DFT results

Q: What does hybrid DFT (HSE06) give for Mg2AlNO2 (space group #36)?
A: The electron effective mass m* is 0.33 m_e.

Task: estimate the DFT-PBEsol result for TiSiC2 (space group #115).
Answer: c13 138.2 GPa, c33 300.5 GPa, c44 47.23 GPa, Poisson's ratio (Voigt–Reuss–Hill average) 0.363, polycrystalline longitudinal sound velocity 8.628 km/s and polycrystalline transverse sound velocity 4.006 km/s

Q: What does DFT-PBEsol give for GaAl2P2N (space group #44)?
A: The minimum optical phonon frequency ω_min at the Γ point (imaginary modes negative) is 105.1 1/cm.

Task: estimate the DFT-PBEsol result for Mo2RuNi (space group #47).
Answer: Poisson's ratio (Voigt–Reuss–Hill average) 0.325, polycrystalline longitudinal sound velocity 6.324 km/s, polycrystalline transverse sound velocity 3.218 km/s and Debye temperature ΘD from the average sound velocity 449.9 K

Q: What does r2SCAN+D4 give for ZnIn3AsTe4 (space group #1)?
A: The hole conductivity effective mass (directional harmonic mean) is 0.227 m_e.

Q: What does PET-MAD-S 1.6+D3(BJ) (machine-learned potential) give for Ra4Sr2Se5S (space group #12)?
A: The Hill shear modulus is 23.12 GPa, the modulus of elasticity (Hill average) is 57.96 GPa, the highest zone-center phonon frequency of the computed cell is 194.6 1/cm, the energy relative to the composition-weighted average of Ra2SrS3 and Ra2SrSe3 in their Immm forms is 3.960 meV/atom, the Poisson's ratio (Voigt–Reuss–Hill average) is 0.254 and the polycrystalline longitudinal sound velocity is 3.460 km/s.

Q: What does r2SCAN+rVV10 give for β-Si3N4?
A: The volume per atom is 10.4 A^3/atom.
When Si3N4 (P63/m) is measured, the volume is 10.39 Å³/atom (200 K, diffraction).

Q: What does DFT-PBEsol give for PbZnS2 (space group #31)?
A: The static dielectric constant ε0 is 13.8.

Task: estimate the HISS result for Co2HfSi2 (space group #139) (under +1.2% shear between [100] and [001]).
Answer: theoretical VBM–CBM gap 0.00 eV

Q: What does mBEEF give for Ru2NiAl3 (space group #164) (at 7.5 GPa)?
A: The density of electronic states g(E) within roughly 0.2 eV on either side of the Fermi level is 0.209 states/eV per atom.

Q: What does HISS give for AgInTe2 (space group I-42d)?
A: The theoretical VBM–CBM gap is 1.39 eV.
Experimentally, it has a band gap of 0.96 eV.

Task: estimate the DFT (r2SCAN) result for SrRu2SiP (space group I4mm).
Answer: electron-phonon resistivity at 300 K 21.6 μΩ-cm

Task: estimate the MACE-MPA-0 (machine-learned potential) result for MgNi2Al (space group P63/mmc).
Answer: E_form -0.36 eV atom⁻¹

Q: What does hybrid DFT (HSE06) give for Be2Zn3S2Te3 (space group #160)?
A: The theoretical VBM–CBM gap is 1.59 eV.

Task: estimate the DFT (LDA) result for zincblende ZnSe.
Answer: volume per atom 21.8 A^3/atom
In the lab, it shows a volume of 22.55 Å³/atom (diffraction).

Task: estimate the DFT (r2SCAN) result for Ba3HfTi2O9 (space group P-3m1).
Answer: highest zone-center phonon frequency of the computed cell 778.1 1/cm

Q: What does hybrid DFT (HSE06) give for Li2TlGaTe4 (space group #82)?
A: The theoretical VBM–CBM gap is 1.67 eV.

Task: estimate the DFT (LDA) result for AgZn5 (space group P-62m).
Answer: density of electronic states g(E) within roughly 0.4 eV on either side of the Fermi level 0.170 states/eV per atom

Q: What does DFT (r2SCAN) give for Heusler TaRu2Al?
A: The density of electronic states g(E) within roughly 0.2 eV on either side of the Fermi level is 0.016 states/eV per atom.

Task: estimate the hybrid DFT (HSE06) result for Rh2NiCu4 (space group I4/mmm) (on the lattice of Rh2NiZn4).
Answer: theoretical VBM–CBM gap 0.00 eV

Task: estimate the DD-r2SCANH result for Rb3BiSe4 (space group #217).
Answer: theoretical minimum vertical band gap 2.250 eV

Q: What does optPBE-vdW give for In2Sc3N5 (space group R3m)?
A: The volume per atom is 15.3 A^3/atom.

Q: What does EAM (force field) give for FeCoAl2 (space group #225) (at 5 GPa)?
A: The minimum optical phonon frequency ω_min at the Γ point (imaginary modes negative) is 207.6 1/cm.

Task: estimate the DFT (r2SCAN) result for KNa4I5 (space group R-3m).
Answer: E_form -1.64 eV atom⁻¹